First-principles data

Within rVV10, MgLaPt (space group P4/nmm) is found to have a D(E) averaged from about 0.2 eV below to about 0.2 eV above E_F of 0.711 states/eV per atom.
InHgBi2As2 (space group Pm) was studied in GGA-PBEsol, where its D(E) averaged from about 0.2 eV below to about 0.2 eV above E_F equals 0.421 states/eV per atom.
orthorhombic AuSn2 (space group Pnnm, #58) (biaxially strained by +4.5% in the (010) plane, cell otherwise fixed) was studied in GGA-PBEsol, where its D(E) averaged from about 0.2 eV below to about 0.2 eV above E_F equals 0.472 states/eV per atom, its strain energy equals 37.14 meV/atom and its average in-plane stress (tensile positive) equals 4.396 GPa.
tetragonal CaYPt2 (space group P4/mmm, #123) ([001] axis strained uniaxially by +0.75%) was studied in HSE, where its D(E) averaged from about 0.2 eV below to about 0.2 eV above E_F equals 0.419 states/eV per atom, its strain energy equals 0.159 meV/atom and its uniaxial stress (+ tensile, − compressive) equals 0.709 GPa.
Within GGA-PBEsol, La3Al (space group Pm-3m) is found to have a D(E) averaged from about 0.2 eV below to about 0.2 eV above E_F of 1.276 states/eV per atom, an isotropically averaged Drude plasma energy of 4.446 eV and a direction-averaged resistivity scaling figure of merit (ρ_0λ) of 10.84 10⁻¹⁶ Ω m².
tetragonal Cu4Sb (space group I4/m, #87) was studied in LDA, where its D(E) averaged from about 0.2 eV below to about 0.2 eV above E_F equals 0.281 states/eV per atom.
BaPd2P4 (space group I4/mmm) (on the lattice of BaNi2P4) was studied in HSE, where its D(E) averaged from about 0.2 eV below to about 0.2 eV above E_F equals 0.180 states/eV per atom.
Within HSE, D019 Fe3Sn (biaxially strained by +2.4% in the (0001) plane, cell otherwise fixed) is found to have a D(E) averaged from about 0.2 eV below to about 0.2 eV above E_F of 0.309 states/eV per atom, a near-E_F spin polarization of -22.23 %, a largest atomic spin magnetic moment of 3.121 μB, a strain energy of 10.51 meV/atom and an average in-plane stress (tensile positive) of 4.474 GPa. Experiment gives unstrained Fe3Sn (P63/mmc) an ordered moment of 2.2 μB (for Fe, saturation magnetisation).
Within r²SCAN, LaCoZnGa2 (space group I-4m2) is found to have a D(E) averaged from about 0.2 eV below to about 0.2 eV above E_F of 0.470 states/eV per atom, a near-E_F spin polarization of -1.93 % and a largest atomic spin magnetic moment of 1.786 μB.
Within HSE06+D3(BJ), monoclinic AgBrCl (space group P21/m, #11) is found to have a D(E) averaged from about 0.2 eV below to about 0.2 eV above E_F of 0.549 states/eV per atom.
cubic CdRh2In (space group Fm-3m, #225) was studied in GGA-PBEsol, where its D(E) averaged from about 0.2 eV below to about 0.2 eV above E_F equals 0.357 states/eV per atom and its avg. Fermi velocity v_F equals 6.017 10⁵ m/s.
tetragonal CaCrMnP2 (space group I-4m2, #119) ((100) plane strained biaxially by +3%) was studied in r²SCAN, where its D(E) averaged from about 0.2 eV below to about 0.2 eV above E_F equals 0.511 states/eV per atom, its near-E_F spin polarization equals -24.62 % and its largest atomic spin magnetic moment equals 2.714 μB.
Mo2CrMn3 (space group R-3m) was studied in vdW-DF-cx, where its D(E) averaged from about 0.2 eV below to about 0.2 eV above E_F equals 1.492 states/eV per atom.
Within HSE, Ti4AlSiN2 (space group P-6m2) is found to have a D(E) averaged from about 0.2 eV below to about 0.2 eV above E_F of 0.362 states/eV per atom.
Within HSE, NbRu5 (space group P-62m) is found to have a D(E) averaged from about 0.2 eV below to about 0.2 eV above E_F of 0.794 states/eV per atom, an arithmetic mean of the Voigt and Reuss shear moduli of 169.5 GPa, a Young's modulus (Voigt–Reuss–Hill average) of 431.6 GPa, a C11 of 529.4 GPa, a C12 of 221.4 GPa and a C13 of 189.4 GPa.
Within r²SCAN, hexagonal SrPtAs (space group P-6m2, #187) is found to have a D(E) averaged from about 0.2 eV below to about 0.2 eV above E_F of 0.458 states/eV per atom, an avg. Fermi velocity v_F of 6.353 10⁵ m/s, an isotropically averaged Drude plasma energy of 4.866 eV, a Drude ħω_p (ab-plane component) of 5.775 eV, a Drude plasma frequency for light polarized along c of 2.077 eV and a direction-averaged resistivity scaling figure of merit (ρ_0λ) of 15.23 10⁻¹⁶ Ω m².
Within TM, rhombohedral In4AlAs3Sb2 (space group R3m, #160) ((0001) plane strained biaxially by -0.75%) is found to have a D(E) averaged from about 0.2 eV below to about 0.2 eV above E_F of 0.035 states/eV per atom.
tetragonal YTaGe (space group P4/nmm, #129) (lattice fixed to that of YZrGe) was studied in r²SCAN, where its D(E) averaged from about 0.2 eV below to about 0.2 eV above E_F equals 0.935 states/eV per atom, its isotropically averaged Drude plasma energy equals 2.912 eV, its Drude ħω_p (ab-plane component) equals 3.272 eV, its Drude plasma frequency for light polarized along c equals 2.007 eV, its direction-averaged resistivity scaling figure of merit (ρ_0λ) equals 17.94 10⁻¹⁶ Ω m² and its ρλ figure of merit for basal-plane transport equals 14.35 10⁻¹⁶ Ω m².
hexagonal TiPtSi (space group P63mc, #186) was studied in AM05, where its D(E) averaged from about 0.2 eV below to about 0.2 eV above E_F equals 0.338 states/eV per atom and its energy relative to the F-43m phase equals -19.29 meV/atom.
Within r²SCAN+D3(BJ)-ATM+SOC, ScAu2Zn (space group Fm-3m) is found to have a D(E) averaged from about 0.2 eV below to about 0.2 eV above E_F of 0.432 states/eV per atom and an avg. Fermi velocity v_F of 7.353 10⁵ m/s.
Li3ScBi2 (space group P-3m1) was studied in HSE, where its D(E) averaged from about 0.2 eV below to about 0.2 eV above E_F equals 0.083 states/eV per atom.
tetragonal Ba2SrAu (space group P4/mmm, #123) was studied in BEEF-vdW, where its D(E) averaged from about 0.2 eV below to about 0.2 eV above E_F equals 1.111 states/eV per atom and its avg. Fermi velocity v_F equals 3.020 10⁵ m/s.
CoNi8 (space group I4/mmm) was studied in r²SCAN, where its D(E) averaged from about 0.2 eV below to about 0.2 eV above E_F equals 0.975 states/eV per atom, its near-E_F spin polarization equals -71.83 % and its largest atomic spin magnetic moment equals 2.059 μB.
Within GGA-PBEsol, tetragonal Mg3TiRh4 (space group P4/mmm, #123) is found to have a D(E) averaged from about 0.2 eV below to about 0.2 eV above E_F of 0.385 states/eV per atom, an arithmetic mean of the Voigt and Reuss shear moduli of 73.96 GPa, a Young's modulus (Voigt–Reuss–Hill average) of 190.3 GPa, a C11 of 256.0 GPa, a C12 of 95.67 GPa and a C13 of 104.9 GPa.